We ran PET-OMat-S (machine-learned potential) on In2Ga2SbAs2P [Pmm2] (remark: without LO-TO splitting) and found that its top optical phonon is 300 cm-1.
When a nanosheet of PbHfNP (+3% biaxial strain in its plane) is calculated with r2SCAN meta-GGA (remark: doubtful), the electron affinity is 4.4 eV.
We ran SevenNet-l3i5 (machine-learned potential) on rhombohedral magnesium zinc oxide Mg4ZnO5 [#166] and found that its lowest optical phonon at the zone centre (negative if imaginary) is 101.4 cm⁻¹.
We ran PBEsol+SOC on trigonal ZrMoSeSTe2 [#156] and found that its density of states within about 0.2 eV of the Fermi level is 0.513 states/eV per atom.
When hexagonal tin germanide SnGe [#186] is calculated with GGA-PBE, the bulk modulus is 46 GPa.
In experiments on SrCl2 (Fm-3m), the volume is 28.23 Å³/atom (diffraction). We ran GGA-PBEsol on fluorite-type SrCl2 and found that its volume is 27 Å³/atom.
When monoclinic GeSi3 [#5] (-3% biaxial strain in the (001) plane) is calculated with GGA-PBEsol, the energy relative to the unstrained cell is 20.21 meV/atom and the mean in-plane stress, positive in tension is -4.945 GPa.
When hexagonal Ti6AlSiC4 [#187] is calculated with optB88-vdW, the density of states within about 0.4 eV of the Fermi level is 0.322 states/eV per atom.
As measured, CrF3 (R-3c) has an ordered moment of 3 μB (for Cr, 4.2 K). We ran PBEsol+U on rhombohedral chromium fluoride CrF3 [#167] and found that its largest spin moment on one atom is 2.419 μB.
We ran GGA-PBE on cubic aluminum ruthenium oxide AlRuO3 [#221] (remark: not the ground state) and found that its spin polarisation near the Fermi level is 22.85 %, its shear modulus (Hill average) is 79.12 GPa, its Young's modulus (Hill average) is 204.6 GPa, its elastic constant C11 is 298.9 GPa, its transverse speed of sound in a polycrystal is 3.708 km/s and its elastic Debye temperature is 568.8 K.
When hexagonal AlBN2 [#187] is calculated with PBE0, the computed smallest direct gap is 4.268 eV.
When rhombohedral Cu3TeS3Cl [#160] (+3% shear strain between [1-100] and [11-20]) is calculated with GGA-PBEsol, the mean electron mass is 0.56 m_e.
Measurements on unstrained SnSe (orthorhombic (GeS-type, Pnma)) find a smallest direct gap of 1.07 eV (single crystal, 20 K, photoreflectance). When orthorhombic tin selenide SnSe [#63] (on the lattice of PbSe) is calculated with rev-vdW-DF2 (remark: doubtful: the k-points may have missed a band edge, or a crossing of bands), the computed smallest direct gap is 0.565 eV.
We ran PET-MAD-S 1.6 (machine-learned potential) on rhombohedral Cd5Mg3S7Se [#160] and found that its volume is 25 Å³/atom.
We ran PET-MAD-S 1.6 (machine-learned potential) on Ag2YTe2F [Cmmm] and found that its volume is 26 Å³/atom.
When rhombohedral aluminum indium oxide AlIn3O6 [#146] (-1% biaxial strain in the (10-10) plane) is calculated with HSE06@PBE, the computed smallest direct gap is 3.212 eV.